Computed values

formula & symmetry & functional & remark & cell volume per atom [Å3/atom] & measured \\
\hline
CaO2 & C2/c & PBEsol & - & 12 & - \\
Ga2PbBr6 & R3, no. 146 & r²SCAN+D3(BJ) & - & 33 & - \\
Ba3CaFeRuO9 & P3m1, no. 156 & HSE06 & - & 14 & - \\
Zn2Y2Cu2As3P & Cm, no. 8 & HSE06 & - & 19 & - \\
SrLaAg2Bi2 & P-3m1, no. 164 & PBEsol & - & 28 & - \\
K2HgBr3Cl & Cm & r2SCAN & - & 33 & - \\
In2Al2AsP3 & R3m, no. 160 & PBEsol & - & 23 & - \\
Zr3Cu4Ga2 & P-62m, no. 189 & optB88-vdW & - & 16 & - \\
Sc3In2AgSe8 & R3m, no. 160 & PBEsol & - & 25 & - \\
In2GaN3 & Cmc21, no. 36 & PET-MAD-S 1.6 (machine-learned potential) & - & 14 & - \\
ZrAgGa & F-43m, no. 216 & vdW-DF-cx & - & 20 & - \\
Cs3RbAu2As2 & Pm, no. 6 & MACE-MPA-0 (machine-learned potential) & doubtful: it relaxed to a cell whose proportions differ from the given one's by over 8% & 38 & - \\
NaAgAlF6 & C2, no. 5 & SOGGA & - & 13 & - \\
bismuth indate & Pna21, no. 33 & r2SCAN & - & 14 & volume = 13.99 Å³/atom (diffraction) \\
Mo5W3 & P4/mmm, no. 123 & r²SCAN+SOC & - & 16 & - \\
Sc2Zr2Ag & I4/mmm, no. 139 & PBEsol & - & 21 & - \\